Simulation summary

Experimentally, LiFePO4 (Pnma) has a volume of 10.40 Å³/atom (293 K, diffraction).
Q: What does DFT-PBE give for rhombohedral LiFePO$_{4}$ [R$\bar{3}$, rhombohedral] (remark: not the ground state)?
A: The volume is 11.8 Å³/atom.